Computed values

Au2ZnGa2 (space group P-3m1) by MACE-MPA-0 (machine-learned potential) -> G_VRH 11.75 GPa, Young's modulus E in the Hill approximation 33.34 GPa, C11 99.65 GPa, C12 71.58 GPa, C13 56.70 GPa, C33 69.88 GPa
Ca2Rh3Co2B4 (space group Fmmm, #69) by SevenNet-0 (machine-learned potential) -> lowest optical phonon frequency at Γ (imaginary shown as negative) 80.03 cm^-1
Si5CGe4 (space group I-4m2, #119), [110], [001] shear strain component = +1.2% by HSE03 -> electronic DOS in a window of about ±0.2 eV centered on the Fermi energy 0.019 states/eV per atom, E(ε) − E(0) 0.697 meV/atom, shear stress τ 0.988 GPa
Al2O3 (space group P63/mmc, #194) by r²SCAN -> lowest optical phonon frequency at Γ (imaginary shown as negative) 149.4 cm^-1, average lattice thermal conductivity at room temperature 16.45 W/m·K, phonon thermal conductivity κph in the plane normal to c at room temperature 16.11 W/m·K, phonon thermal conductivity along the c-axis at room temperature 17.14 W/m·K, mean phonon thermal conductivity κph at room temperature, excluding phonon-isotope scattering 16.46 W/m·K; vs experimental value: Al2O3 (corundum, R-3c): thermal conductivity = 0.3 W/(cm K) (in the basal plane, 298 K); Al2O3 (phase not stated): thermal conductivity = 0.35 W/(cm K) (ceramic, 99.7 HF grade); Al2O3 (sapphire, R-3c): thermal conductivity = 35.1 W/(m K) (single crystal, along c, 300 K)
CsAgTe (space group P4/nmm) by HSE -> volume 36 Å^3/atom
ZnAl2Se4 (space group P-42m, #111), -0.75% uniaxial deformation along [110] by HSE -> calculated smallest valence-to-conduction band gap at the same k-point 3.070 eV, uniaxial stress σ (positive in tension) -0.603 GPa; vs experimental value: ZnAl2Se4 (I-4): band gap = 3.52 eV (at 13 K, by optical spectroscopy, on a single crystal)
BaGaAlS4 (space group P4/nbm, #125) by r²SCAN -> harmonic average of the effective mass of holes over crystal directions 0.768 mₑ
MgTiAuAg (space group F-43m, #216) by r²SCAN -> room-temperature resistivity 30 uOhm cm